{"compound": "Ti2CdPb", "space_group": "P4/mmm, no. 123", "method": "PET-OMAD-S (machine-learned potential)", "volume [Å³ per atom]": 18.8}
{"compound": "HfSnSe2Te2", "space_group": "P3m1, no. 156", "system": "in the unit cell of HfPtSe2Te2", "method": "SCAN", "density of states within about 0.2 eV of the Fermi level [states/eV per atom]": 0.183}
{"compound": "La2MnAlO6", "space_group": "P4/mmm, no. 123", "system": "at 10 gigapascals", "method": "PBEsol", "volume [Å³ per atom]": 10.6}
{"compound": "IrCo3GeSi3", "space_group": "R3", "method": "PBEsol", "lattice constant a [Å]": 6.379, "lattice constant c [Å]": 7.915, "density [g/cm³]": 9.394, "mean distance to the nearest neighbour [Å]": 2.344, "shortest distance from Co to its first shell of neighbours [Å]": 2.332, "longest distance from Co to its first shell of neighbours [Å]": 2.819}
{"compound": "MnCoS2", "space_group": "R-3m, no. 166", "method": "PBEsol", "density of states within about 0.2 eV of the Fermi level [states/eV per atom]": 0.720, "mean Fermi velocity [10⁵ m/s]": 3.215, "spin polarisation near the Fermi level [%]": -46.01, "largest spin moment on one atom [μB]": 3.759}
{"compound": "FeB-type TiSi", "system": "-1% [010] uniaxial strain", "method": "PBEsol", "density of states within about 0.2 eV of the Fermi level [states/eV per atom]": 0.310, "energy relative to the unstrained cell [meV/atom]": 1.082, "uniaxial stress, positive in tension [GPa]": -2.212}
{"compound": "ordered Cs0.5K0.5GeCl3", "space_group": "P4/mmm, no. 123", "system": "at 3 gigapascals", "method": "PBEsol", "volume [Å³ per atom]": 25.5}
{"compound": "ordered Si0.5Ge0.5", "space_group": "Cm, no. 8", "system": "+3% strain along the [100] axis, no transverse cell relaxation", "method": "GFN1-xTB (tight binding)", "energy relative to the unstrained cell [meV/atom]": 7.958, "uniaxial stress, positive in tension [GPa]": 3.545}
{"compound": "Al2GaP2As", "space_group": "Cm, no. 8", "method": "AM05", "formation energy [eV per atom]": -0.44}
{"compound": "Sb2S3", "space_group": "R-3m, no. 166", "method": "PET-MAD-S 1.6+D3(BJ) (machine-learned potential)", "volume [Å³ per atom]": 24.0, "experiment": "Sb2S3 (Pnma): volume 24.37 Å³/atom (diffraction)"}
{"compound": "ordered Sn0.5Ge0.25Si0.25", "space_group": "R3m, no. 160", "method": "PET-OMAD-S (machine-learned potential)", "volume [Å³ per atom]": 27.6}
{"compound": "PtGaAl", "space_group": "R-3m, no. 166", "method": "PET-OMat-S (machine-learned potential)", "lowest optical phonon at the zone centre (negative if imaginary) [cm⁻¹]": 58.86}
{"compound": "MoSeS", "space_group": "P-6m2, no. 187", "system": "ε_biax = +1.5% in the (0001) plane", "method": "GFN1-xTB (tight binding)", "remark": "doubtful: it relaxed to a cell whose proportions differ from the given one's by over 8%", "hole mass (harmonic mean over directions) [m_e]": 1.182, "energy relative to the unstrained cell [meV/atom]": 4.445, "mean in-plane stress, positive in tension [GPa]": 2.427}
{"compound": "Ag4HfSe2S2", "space_group": "P-421m, no. 113", "method": "PBEsol", "electron effective mass [electron masses]": 0.26}
{"compound": "NiMo3", "space_group": "P2/m, no. 10", "method": "PBEsol", "volume [Å³ per atom]": 14.2}
{"compound": "AlBP2", "space_group": "Pmm2", "method": "HSE06@PBE", "calculated band gap [eV]": 0.97}
{"compound": "MoLi7", "space_group": "Fm-3m", "method": "PET-OMat-S (machine-learned potential)", "lowest optical phonon at the zone centre (negative if imaginary) [cm⁻¹]": 78.45}
{"compound": "CsSrBr3", "space_group": "Pnma, no. 62", "method": "LAK", "calculated band gap [eV]": 5.08}
{"compound": "GaAlPSb", "space_group": "R3m", "system": "+1% biaxial strain in the (0001) plane", "method": "PBE", "remark": "without LO-TO splitting", "highest zone-center phonon [cm⁻¹]": 350}
{"compound": "ordered Ta0.4Nb0.6C", "space_group": "R-3m, no. 166", "system": "in the unit cell of Ta2Nb3N5", "method": "LDA", "density of states within about 0.2 eV of the Fermi level [states/eV per atom]": 0.356}
{"compound": "Cs2KInI6", "space_group": "Fm-3m, no. 225", "method": "PBEsol", "remark": "doubtful", "hole mass (harmonic mean over directions) [m_e]": 1.105}
{"compound": "hexagonal GeSb4Te7", "space_group": "P-3m1", "system": "-0.5% biaxial strain in the (0001) plane", "method": "LDA", "remark": "doubtful: the gap is so narrow that the bands may be crossed or inverted", "calculated band gap [eV]": 0.12, "experiment": "GeSb4Te7 (amorphous): optical gap 0.5 eV (film, optical transmission)"}
{"compound": "ordered CuIn0.5Ga0.5O2", "space_group": "P-3m1, no. 164", "method": "r²SCAN", "volume [Å³ per atom]": 12.3}
{"compound": "ordered Ga0.5In0.5N", "space_group": "P3m1, no. 156", "method": "HSE06@PBE", "calculated smallest direct gap [eV]": 1.229, "experiment": "Ga0.5In0.5N (alloy, wurtzite, P63mc): band gap 1.75 eV (film, 295 K, optical absorption)"}
{"compound": "In2AlN3", "space_group": "Immm", "system": "on the lattice of Sc2AlN3", "method": "PBEsol", "calculated band gap [eV]": 1.64}
{"compound": "CdMgPF", "space_group": "P-6m2, no. 187", "method": "PET-MAD-S 1.6 (machine-learned potential)", "remark": "without LO-TO splitting", "highest zone-center phonon [cm⁻¹]": 460}
{"compound": "ordered SrZr0.5Ti0.5O3", "space_group": "I4/m, no. 87", "method": "WC", "calculated band gap [eV]": 2.57}
{"compound": "SnGeSeTe", "system": "sheet, +2% uniaxial strain along a shortest lattice vector", "method": "HSE06@PBE", "calculated band gap [eV]": 1.07}
{"compound": "Mg2TiGeO6", "space_group": "R3", "system": "+1.5% biaxial strain in the (0001) plane, other dimensions held", "method": "PBEsol", "mean distance to the nearest neighbour [Å]": 1.921, "shortest distance from Ge to its first shell of neighbours [Å]": 1.869, "longest distance from Ge to its first shell of neighbours [Å]": 2.007}
{"compound": "KMnHf2F11", "space_group": "P-1, no. 2", "method": "PBE+U", "magnetic moment [μB per atom]": 0.33}
{"compound": "Pb2P2O7", "space_group": "P21/c, no. 14", "method": "PBEsol", "lattice constant a [Å]": 5.119, "lattice constant b [Å]": 10.16, "lattice constant c [Å]": 7.139, "density [g/cm³]": 5.717, "mean distance to the nearest neighbour [Å]": 1.661, "β of the conventional cell [°]": 113.1, "experiment": "Pb2P2O7 (P-1): density 6.52 g/cm³"}
{"compound": "Fe2Pt3Ni3", "space_group": "C2/m", "system": "-1% biaxial strain in the (001) plane", "method": "PBE", "longest distance from Pt to its first shell of neighbours [Å]": 2.746, "strain normal to the (001) plane [%]": 0.821}